Calculated properties

| compound | space group | system | theory | remark | result | measured |
|---|---|---|---|---|---|---|
| CsCl-type nickel monoaluminide | - | +2% strain along [110], no Poisson relaxation | DFT (r2SCAN) | - | lowest q = 0 optical phonon frequency ν$_{opt}$ (minus sign if imaginary) 284.2 cm-1 | - |
| nickel zinc germanide (Ni$_2$Zn$_2$Ge) | P$\bar{3}$m1, #164 | - | hybrid DFT (HSE06) | doubtful: it includes the strain energy of another functional's geometry | formation enthalpy -0.24 eV/atom | - |
| strontium bismuth oxide (SrBi$_2$O$_4$) | C2/m, #12 | - | DFT (r2SCAN) | - | mass density 7.155 g/cc; ⟨d$_{NN}$⟩ 2.211 angstrom; a-axis length 11.92 angstrom; lattice parameter b 3.624 angstrom; unit-cell parameter c 6.592 angstrom; lattice angle β of the conventional cell 111.8 ° | - |
| magnesium zinc sulfide (MgZnS$_2$) | I$\bar{4}$2d, #122 | - | OFR2 | - | E − E(R3m) -6.53 meV/atom | - |
| CdZnMgSSe$_2$ | Cc, #9 | - | hybrid DFT (HSE06) | - | computed band-gap energy 2.70 eV | - |
| zinc mercury oxide (ZnHgO$_2$) | C2/c, #15 | - | optPBE-vdW | - | cell volume per atom 14.1 Å³ per atom | - |
| L12 InPt$_3$ | Pm$\bar{3}$m, #221 | - | rev-vdW-DF2 | - | lowest q = 0 optical phonon frequency ν$_{opt}$ (minus sign if imaginary) 98.27 cm-1 | - |
| La-Ag-In compound LaAgIn$_5$ | P4/mmm, #123 | - | hybrid DFT (HSE06) | - | formation enthalpy -0.35 eV/atom | - |
| Mg$_2$Si$_2$P$_2$SbAs | P1, #1 | - | PBEsol+SOC | - | directional harmonic mean hole mass ⟨1/m$_h$*⟩⁻¹ 0.253 m_e | - |
| sodium lanthanum indium bromide NaLaIn₂Br₆ | R3 | - | PET-OMAD-S (machine-learned potential) | - | formation enthalpy -1.35 eV/atom | - |
| magnesium lanthanum rhodium silicide (MgLaRhSi$_2$) | I$\bar{4}$m2, #119 | - | DFT-PBEsol | doubtful | isotropically averaged Drude plasma energy 3.336 eV; free-carrier plasma energy in the ab plane 3.272 eV | - |
| niobium palladium silicide (Nb$_2$PdSi$_2$) | Immm, #71 | - | DFT (r2SCAN) | - | distance from niobium to the furthest atom in its first coordination sphere 3.319 angstrom | - |
| Cd2HgBeS4 | Pmm2 | - | r2SCAN+SOC | - | computed minimum direct energy gap 1.317 eV | - |
| Ge$_4$SSe$_2$Te | R3m, #160 | - | DFT-PBEsol | doubtful: it relaxed to a cell whose proportions differ from the given one's by over 8% | computed minimum direct energy gap 0.321 eV | - |
| KBrCl$_2$ | P6$_3$/mmc, #194 | - | DFT (LDA) | - | directional harmonic mean hole mass ⟨1/m$_h$*⟩⁻¹ 1.994 m_e; second-order elastic constant C$_{11}$ 14.34 GPa; second-order elastic constant C$_{12}$ 11.41 GPa; second-order elastic constant C$_{13}$ 14.23 GPa; second-order elastic constant C$_{33}$ 31.00 GPa | - |
| InAlPBi | Pmc21 | - | PET-OMat-S (machine-learned potential) | - | cell volume per atom 29.3 Å³ per atom | - |
| ZnCd2Se3 | P3m1 | - | PET-OMAD-S (machine-learned potential) | - | lowest q = 0 optical phonon frequency ν$_{opt}$ (minus sign if imaginary) 23.24 cm-1 | - |
| gallium monoarsenide (GaAs) | P4$_2$/mnm, #136 | +3.6% biaxial strain in (001), no Poisson relaxation | evGW0@r2SCAN | - | computed minimum direct energy gap 0.908 eV | unstrained GaAs (sphalerite, F-43m): band gap = 1.42 eV (298 K) |
| W-Co-In compound WCo$_3$In$_2$ | P4/mmm, #123 | - | hybrid DFT (HSE06) | without LO-TO splitting | ω$_{max}$(Γ) 234 cm-1 | - |
| trizirconium tetranitride (Zr$_3$N$_4$) | C2/m, #12 | - | DFT (r2SCAN) | - | formation enthalpy -1.85 eV/atom | - |
| V-Co-Ni compound V$_2$Co$_3$Ni | Cmmm, #65 | at a pressure of 5 GPa | hybrid DFT (HSE06) | - | electronic density of states near the Fermi level (within about 0.2 eV) 0.658 states/eV per atom | - |
| indium mononitride (InN) | F$\bar{4}$3m, #216 | (110) plane strained biaxially by -1.5% | DFT (r2SCAN) | - | strain energy 5.497 meV/atom; avg. in-plane stress (+ = tension) -3.775 GPa | - |
| ordered CdS₀.₂₅Se₀.₂₅Te₀.₅ | I-42m | - | r2SCAN+D3(BJ)-ATM | - | formation enthalpy -0.64 eV/atom | - |
| chromium disilicide (CrSi$_2$) | Fddd, #70 | (001) plane strained biaxially by +1% | GAM | without LO-TO splitting | ω$_{max}$(Γ) 570 cm-1 | unstrained CrSi2 (P6422): highest zone-centre phonon = 456 cm⁻¹ (single crystal, 295 K, circularly polarised Raman) |